Li6O4Zn (space group #137), +1.5% biaxial strain in the (001) plane, other dimensions held by rigid-ion Morse (force field) => lowest zone-center optical phonon frequency (negative if imaginary) 149.3 cm^-1
MoSe4W (space group #164) by GFN1-xTB (tight binding) => c33 75.62 GPa, c44 10.72 GPa, Poisson's ratio (Voigt–Reuss–Hill average) 0.247
Ge3Si7 (space group #119) by PET-OMat-S (machine-learned potential) => ΔE_f 0.01 eV per atom
CoSiV (space group #216), +2% uniaxial strain along [001] by PBE (remark: without LO-TO splitting) => highest Γ-point phonon frequency 358 cm^-1
Cd3Cu2MgO6 (space group #156) by r2SCAN => cell parameter a 3.563 angstrom, lattice constant c 14.82 angstrom, ρ_calc 5.958 g/cc, average nearest-neighbor distance 2.051 angstrom, shortest Cu–neighbor distance in the first coordination shell 1.859 angstrom, distance from copper to the furthest atom in its first coordination sphere 2.154 angstrom
chalcopyrite AgAlS2 (space group I-42d) by PET-OMAD-S (machine-learned potential) => average volume per atom 20.7 Å3/atom; vs experimental value: volume 20.80 Å³/atom (diffraction)
O4Pb3Zn (space group #107) by PBE+D3(BJ) => ρ_calc 8.151 g/cc, average nearest-neighbor distance 2.139 angstrom, cell parameter a 5.694 angstrom, average of the 4 shortest interatomic distances from the Pb site 2.347 angstrom
Y6AlGaN8 (space group C2/m), on the lattice of Y6ScGaN8 by LDA (remark: doubtful) => m_e* 0.25 m₀